CsCl-type GdRh: calculated and measured properties

Formation energy. Calculations give -0.764 eV/atom with PBE, -0.81 eV/atom with rVV10, -0.758 eV/atom with LDA, -0.708 eV/atom with AM05, -0.807 eV/atom with BEEF-vdW, with its ensemble's spread, -0.776 eV/atom with r2SCAN, -0.918 eV/atom with PBE0, -0.787 eV/atom with vdW-DF3-opt2, -0.8 eV/atom with MACE-MPA-0 (a learned potential that was trained on PBE), at its own relaxed structure and not DFT's, -0.883 eV/atom with HSEsol, -0.896 eV/atom with BLYP, -0.784 eV/atom with revPBE+D3, -0.739 eV/atom with PBEsol and -0.887 eV/atom with HSE06. In the lab it is -140 kJ/mol, or -0.75 eV/atom (formation enthalpy, 298 K, high temperature calorimetry) and -144.8 kJ/mol, or -0.7504 eV/atom (formation enthalpy, powder, direct synthesis calorimetry).

Volume. Calculations give 20.27 Å³/atom with rev-vdW-DF2, 21.21 Å³/atom with revPBE, 20.76 Å³/atom with PBE, 19.1 Å³/atom with LDA, 20.57 Å³/atom with optB88-vdW, 19.88 Å³/atom with PBE+D3, 20.48 Å³/atom with PET-OMATPES (a learned potential that was trained on r2SCAN), at its own relaxed structure and not DFT's, 19.73 Å³/atom with PBEsol, 20.48 Å³/atom with r2SCAN, 20.66 Å³/atom with HSE06, 21.13 Å³/atom with rVV10, 21.81 Å³/atom with BLYP, 20.73 Å³/atom with PBE0 and 20.18 Å³/atom with vdW-DF3-opt2. Experiment gives 20.27 Å³/atom (diffraction).

Debye temperature. Calculations give 194 K with PBEsol, 227 K with HSE06+D3, 205 K with revPBE, 199 K with LDA, 198 K with rev-vdW-DF2, 199 K with vdW-DF-cx, 217 K with r2SCAN+D3, 196 K with AM05, 198 K with vdW-DF3-opt2, 216 K with r2SCAN, 221 K with HSEsol, 196 K with PBE, 230 K with HSE06 and 247 K with PBE0. In the lab it is 198 K (CsCl type, polycrystal, calorimetric, heat pulse calorimetry).